N5ScZr4 (space group I4/m, No. 87) by PET-MAD-S 1.6 (machine-learned potential) -> formation energy per atom -2.06 eV/atom
MgSe5Zn4 (space group I-4, No. 82) by PET-OMat-S (machine-learned potential) -> formation energy per atom -0.81 eV/atom
F2H3K5 (space group C2/m, No. 12) by PBEsol -> formation energy per atom -1.22 eV/atom
CoIr2Ru (space group I-4m2, No. 119) by HSE06 (remark: doubtful: a missing or small moment may come from starting with too little spin, or none) -> formation energy per atom 0.27 eV/atom
NiPd3S8 (space group R-3m, No. 166) by r2SCAN+rVV10 (remark: doubtful: it includes the strain energy of another functional's geometry) -> formation energy per atom -0.32 eV/atom
FeCo8Ni3 (space group P-31m) by r2SCAN+rVV10 (remark: doubtful: it includes the strain energy of another functional's geometry) -> formation energy per atom -0.02 eV/atom
H6Na2O6Pt (space group P-3, No. 147), 2D sheet, 1-layer slab by r2SCAN+rVV10 (remark: doubtful: it includes the strain energy of another functional's geometry) -> formation energy per atom -1.17 eV/atom
SrLiBiTe3 (space group P21/m) by LDA (remark: doubtful: it includes the strain energy of another functional's geometry) -> formation energy per atom -0.87 eV/atom
Cu2HfSe3 (space group P21/m) by HSE06+D3(BJ) (remark: doubtful: it includes the strain energy of another functional's geometry) -> formation energy per atom -0.80 eV/atom
Ag2Al6Co6Cu (space group Fmmm, No. 69) by PBEsol -> formation energy per atom -0.22 eV/atom
S6TaW2 (space group Cm, No. 8), 2D sheet, 1-layer slab by rVV10 -> formation energy per atom -0.89 eV/atom
Co2Cu2MoNi8W3 (space group I4/mmm, No. 139) by PBEsol -> formation energy per atom 0.18 eV/atom
Ag2LaY3 (space group P4/mmm, No. 123) by PBEsol -> formation energy per atom -0.22 eV/atom
Au6Ba2GaZn (space group R-3m, No. 166) by N12 (remark: doubtful: it includes the strain energy of another functional's geometry) -> formation energy per atom -0.39 eV/atom
GeTaTe4 (space group Cmc21, No. 36) by rVV10 -> formation energy per atom -0.12 eV/atom
As2Pd4Sc (space group P42/mnm, No. 136) by LDA (remark: doubtful: it includes the strain energy of another functional's geometry) -> formation energy per atom -0.59 eV/atom
CuPt2 (space group R-3m, No. 166) by r2SCAN -> formation energy per atom -0.11 eV/atom
Ni4Pt8Ta3V (space group I222, No. 23) by N12 (remark: doubtful: it includes the strain energy of another functional's geometry) -> formation energy per atom -0.54 eV/atom
Ag4Pd5Zn (space group P4/mmm, No. 123) by HSE06 (remark: doubtful: it includes the strain energy of another functional's geometry) -> formation energy per atom -0.26 eV/atom
Na3Cu3P2S8 (space group P1) by PBEsol+D3 (remark: doubtful: it includes the strain energy of another functional's geometry) -> formation energy per atom -0.68 eV/atom
Sc5SbSe4 (space group Immm) by r2SCAN -> formation energy per atom -1.67 eV/atom
LuPO4 (space group P4/nbm) by r2SCAN -> formation energy per atom -3.16 eV/atom; vs experiment: LuPO4 (I41/amd): formation enthalpy = -1956 kJ/mol, or -3.378 eV/atom (powder, 298.15 K, oxide-melt solution calorimetry)
As2LaPd7 (space group I4/mmm, No. 139) by r2SCAN -> formation energy per atom -0.56 eV/atom
Al6CoNi3W6 (space group P-6, No. 174) by HSE06 (remark: doubtful: it includes the strain energy of another functional's geometry) -> formation energy per atom 0.17 eV/atom
AuS2Sb (space group P-1, No. 2) by LDA (remark: doubtful: it includes the strain energy of another functional's geometry) -> formation energy per atom -0.12 eV/atom
AuPtW (space group P4/nmm, No. 129) by vdW-DF-cx (remark: doubtful: it includes the strain energy of another functional's geometry) -> formation energy per atom -0.13 eV/atom
Fe2Si (space group P-62m, No. 189) by HSE06 (remark: doubtful: it includes the strain energy of another functional's geometry) -> formation energy per atom -0.11 eV/atom; vs experiment: Fe2Si (phase not stated): formation enthalpy = -77.9 kJ/mol
CdCu2Pt4Sc8Zn (space group P2/m, No. 10) by PBEsol -> formation energy per atom -0.79 eV/atom
Co6Ge2ScU3 (space group P3m1, No. 156) by AM05 -> formation energy per atom -0.41 eV/atom
Cd3PbS4 (space group Cm, No. 8) by LDA (remark: doubtful: it includes the strain energy of another functional's geometry) -> formation energy per atom -0.55 eV/atom
Au3Se4V (space group P-43m, No. 215) by SevenNet-l3i5 (machine-learned potential) -> formation energy per atom -0.28 eV/atom
GeS2 (space group P21/c, No. 14) by PET-MAD-S 1.6+D3(BJ) (machine-learned potential) -> formation energy per atom -0.48 eV/atom; vs experiment: GeS2 (phase not stated): formation enthalpy = -125.4 kJ/mol (298 K)